Computed values

Q: What does DFT (PBEsol) give for TiSi2C3 (P3m1)?
A: The K_0 is 200 GPa.

Q: What does HSE06 hybrid DFT give for the (001) face of LaVO4 (lanthanum vanadate) (I41/a, no. 88) (thickness t = 11.9 Å)?
A: The calculated band-gap energy is 4.63 eV.
Experiment gives bulk LaVO4 (monoclinic monazite, P21/c) a band gap of 3.4 eV (powder, 300 K, diffuse reflectance).